DFT results

Formula & Space group & measured & Functional & Cell volume per atom [Å3/atom] \\
\hline
AgIr$_2$Te$_4$ & P-3m1 & - & r2SCAN+rVV10 & 23 \\
SrCN$_2$ & Pnnm & SrCN2 (R-3m): volume = 17.12 Å³/atom (293 K, diffraction) & DFT (r2SCAN) & 17 \\
In$_3$Ga$_3$TeSe$_5$Cl$_6$ & P-1 & - & hybrid DFT (HSE06) & 31 \\
Sc$_3$AsSeS & P3m1 & - & r2SCAN+rVV10 & 19 \\